Cu₂Mg(PO₄)₂ [P2₁/c], temperature: 300 by r²SCAN+U => Γ_4ph/Γ_total of heat-carrying phonons at room temperature (r2SCAN+U, BTE) 13.4 %, mean free path at which the normalized cumulative κph reaches 0.5 at room temperature in r²SCAN+U BTE calculations 24.4 nm
TaGa [Cmcm] by r²SCAN, from the Fermi surface => mean plasma energy ħω_p 3.37 eV
CsNiFeF₆ [Imma] by r²SCAN+U => cell volume per atom 15.5 Å³ per atom
NiAs-type ScTe [P63/mmc], compare: elements by GGA-PBEsol => volume calculated with the PBEsol functional 24.54 Å³ per atom, formation energy calculated with the PBEsol functional -1.231 eV/atom
Cu₃POSe₃ [Cm] by HSE => formation energy -0.48 eV/atom
In4Se3 [Pnnm] by r²SCAN+rVV10 => κL along a at room temperature (BTE, r2SCAN) 0.66 W m⁻¹ K⁻¹, lattice thermal conductivity along the b axis at room temperature (BTE, r2SCAN) 0.56 W m⁻¹ K⁻¹, lattice thermal conductivity along [001] at room temperature obtained by solving the BTE with r2SCAN force constants 1.20 W m⁻¹ K⁻¹, phonon mean-free-path at a normalised accumulated thermal conductivity of 0.5 at room temperature (Peierls–Boltzmann equation, r²SCAN) 27.3 nm, mean κ_lat at room temperature with no phonon–isotope scattering (r2SCAN phonon BTE) 0.81 W m⁻¹ K⁻¹, four-phonon scattering rate of heat-carrying phonons normalized to their total rate at room temperature (Boltzmann equation, r2SCAN functional) 16.0 % [lab value: thermal conductivity = 0.84 W/(m K) (polycrystal, 323 K, less the electrons' part, laser flash), thermal conductivity = 1 W/(m K) (polycrystal, 298 K, spark plasma sintered, micron-sized grains)]
La3ZrO [Pm-3m] by r²SCAN+rVV10 => magnetization M 0.00 μ_B/atom
ZnSnN₂ [P3m1], (101̄1) surface plane by r²SCAN (remark: may be polar) => surface energy per unit area 1.35 J/m^2
scheelite-type LuVO₄ by r²SCAN => κL along a at room temperature (BTE, r2SCAN) 6.73 W m⁻¹ K⁻¹, lattice thermal conductivity along the b axis at room temperature (BTE, r2SCAN) 6.73 W m⁻¹ K⁻¹, lattice thermal conductivity along [001] at room temperature obtained by solving the BTE with r2SCAN force constants 5.42 W m⁻¹ K⁻¹, phonon mean-free-path at a normalised accumulated thermal conductivity of 0.5 at room temperature (Peierls–Boltzmann equation, r²SCAN) 34.2 nm, mean κ_lat at room temperature with no phonon–isotope scattering (r2SCAN phonon BTE) 6.30 W m⁻¹ K⁻¹, four-phonon scattering rate of heat-carrying phonons normalized to their total rate at room temperature (Boltzmann equation, r2SCAN functional) 3.0 % [lab value: LuVO4 (I41/amd): thermal conductivity = 8 W/(m K) (single crystal, along c, undoped, approximate literature average)]
rock-salt ScC [Fm-3m] by r²SCAN => modulus of elasticity in shear 77 GPa, Young's modulus (Y) 198 GPa
InSb₃Se₆ [R3m] by strained cells' stresses (r²SCAN+rVV10) => longitudinal (P-wave) modulus fed into AMSET 59 GPa
BaAg₂O₂ [I4₁/amd] by HSEsol => calculated energy gap 3.10 eV
In3CrF6 [R-3], (3-2-12) surface by r²SCAN => surface energy per unit area 0.19 J/m^2
Sc₅Ga₃ [C2/m] by r²SCAN => magnetization M 0.00 μ_B/atom
Nd₂GeBr₂ [P3̄m1] by HSE06+D3 (remark: 4f levels left out) => calculated energy gap 0.34 eV
Co₂Ni₄Cu [I4/mmm] by r²SCAN => formation energy 0.01 eV/atom
Pd₅Se₂ [C2/c] by GGA-PBEsol => resistivity of a square wire of width 8 nm at room temperature 112.9 μΩ·cm
Sc6Sn2O [P-3m1] by r²SCAN => calculated energy gap 0.00 eV
SrZnGa [P63/mmc] by r²SCAN => ρ 4.89 g/cc, energy above the convex hull of competing phases 17 meV/atom, cohesive energy 2.44 eV/atom, electronic density of states at the Fermi level N(EF) 0.61 per eV per atom
Ag6VF12 [R-3] by HSE => calculated energy gap 0.00 eV
Sr2SbCl [R-3m] by an independent-particle absorption spectrum (r²SCAN, shifted to G0W0's gap) => calculated absorption onset offset E_onset − Eg 0.05 eV, Δn(589 nm) 0.165, refractive index at a wavelength of 589 nm 2.74
Ga2Ti2O7 [C2/m] by r²SCAN+U => ρ 4.36 g/cc, energy above the convex hull of competing phases 123 meV/atom
FeHfI6 [P-31c] by r²SCAN+rVV10 => formation energy -0.76 eV/atom
MgNiGe₂O₆ [C2/c] by r²SCAN => ρ 4.99 g/cc, energy above the convex hull of competing phases 21 meV/atom, cohesive energy 5.05 eV/atom
Pr2NCl [P63/mmc], (0001) surface by r²SCAN+rVV10 => surface energy per unit area 0.83 J/m^2
monoclinic FeAsO₄, (010) surface plane by r²SCAN+U => surface energy per unit area 0.79 J/m^2
ordered CuIn₀.₅Ga₀.₅Te₂ [I4̄] by a photodiode's simulation (drift-diffusion, with HSE06's gap and AMSET on r²SCAN's bands) => photodiode f_3dB 9.76 GHz, η × f_3dB 9.76 GHz, saturation current density J_sat 1411.9 A/cm², quantum efficiency at a wavelength of 355 nm 100 %
NbVGeC [P6₃mc], (101̄0) surface plane by r²SCAN => surface energy per unit area 1.88 J/m^2
langasite-type La₃Ga₅GeO₁₄ by r²SCAN => magnetization M 0.00 μ_B/atom
AlTi₂O₅ [C2/m] by HSE => cell volume per atom 10.9 Å³ per atom
La₂GaN₃ [C2/c] by HSE => hole density-of-states effective mass (HSE06) 1.33 m0, valence-band Nv*K* at the HSE06 level 1.5, HSE06 hole effective mass along the lightest direction 0.50 m0, HSE06 hole effective mass along the heaviest direction 2.40 m0, smallest HSE06-calculated vertical energy distance from the hole band to the next band near the VB edge 0.08 eV, assured HSE06 complexity factor for holes 1.5
La5AsS4 [I4/mmm], pair: As S by PET-MAD, in a cluster expansion on structures that the potential relaxed and DFT didn't => cluster-expansion antisite content at 1000 K based on a machine-learning force field 80 %, chemical ordering energy from a cluster expansion fitted to a machine-learning potential -7 meV/atom